{"compound": "YMnCoGe2", "space_group": "No. 22", "method": "PBEsol+SOC", "remark": "doubtful: the result may owe much to the strain of another method's geometry", "maximum atom-resolved spin moment [Bohr magnetons]": 2.900}
{"compound": "CoO", "space_group": "Cmc21", "observed": "CoO (NaCl type, Fm-3m): ordered moment 3.8 μB (for Co, extrapolated to 0 K)", "method": "SCAN+rVV10", "maximum atom-resolved spin moment [Bohr magnetons]": 2.421}
{"compound": "NbNi3", "space_group": "No. 221", "method": "WC", "remark": "doubtful: the smearing may have much effect on the result", "maximum atom-resolved spin moment [Bohr magnetons]": 0.000}
{"compound": "Ni2SiO4", "space_group": "Fd-3m", "system": "-1.6% biaxial strain in the (110) plane", "observed": "Ni2SiO4 (Pnma): ordered moment 2.08 μB (for Ni, the larger of two sites' moments, at 2 K, by neutron diffraction, on a powder)", "method": "TASK", "maximum atom-resolved spin moment [Bohr magnetons]": 1.675}
{"compound": "LiLu2RuO6", "space_group": "P21/c", "system": "-2.4% uniaxial strain along [010]", "method": "r2SCAN", "maximum atom-resolved spin moment [Bohr magnetons]": 1.763, "total energy per atom referenced to zero strain [meV per atom]": 3.535, "uniaxial stress (tension positive) [GPa]": -4.312}
{"compound": "K2NiBr5", "space_group": "No. 107", "method": "LDA", "maximum atom-resolved spin moment [Bohr magnetons]": 0.603}
{"compound": "La6IrO12", "space_group": "No. 148", "method": "r2SCAN", "maximum atom-resolved spin moment [Bohr magnetons]": 1.399}
{"compound": "RbCrF6", "space_group": "No. 148", "system": "-3.6% biaxial strain in the (0001) plane", "method": "HSEsol", "maximum atom-resolved spin moment [Bohr magnetons]": 0.885, "total energy per atom referenced to zero strain [meV per atom]": 4.114, "average in-plane stress (σxx + σyy)/2 (tensile > 0) [GPa]": -1.385}
{"compound": "Tl2MnSnTe4", "space_group": "I-42m", "method": "PBEsol", "maximum atom-resolved spin moment [Bohr magnetons]": 4.206}
{"compound": "BaCoSiO6", "space_group": "No. 149", "method": "MN15-L", "remark": "not the ground state", "maximum atom-resolved spin moment [Bohr magnetons]": 2.251}
{"compound": "NiZrF6", "space_group": "No. 225", "method": "PBE0-1/3", "maximum atom-resolved spin moment [Bohr magnetons]": 1.840}
{"compound": "Ba3IrO6", "space_group": "C2/m", "method": "PBEsol+SOC", "remark": "not the ground state", "maximum atom-resolved spin moment [Bohr magnetons]": 1.173, "magnitude of the largest atomic orbital magnetic moment [Bohr magnetons]": 0.110}
{"compound": "FeVF6", "space_group": "No. 225", "method": "LDA+U", "remark": "not the ground state", "maximum atom-resolved spin moment [Bohr magnetons]": 4.357}
{"compound": "Ni2GeO4", "space_group": "Fd-3m", "observed": "ordered moment 2.2 μB (spinel, for Ni, neutron diffraction)", "method": "HSE12s", "maximum atom-resolved spin moment [Bohr magnetons]": 1.793}
{"compound": "HfV2MoO6", "space_group": "No. 146", "method": "r2SCAN+D3(BJ)", "remark": "doubtful", "maximum atom-resolved spin moment [Bohr magnetons]": 2.003}
{"compound": "Mg2Mn5STe6", "space_group": "No. 160", "system": "on the lattice of Mg2Zn5STe6", "method": "HSE06", "maximum atom-resolved spin moment [Bohr magnetons]": 4.632}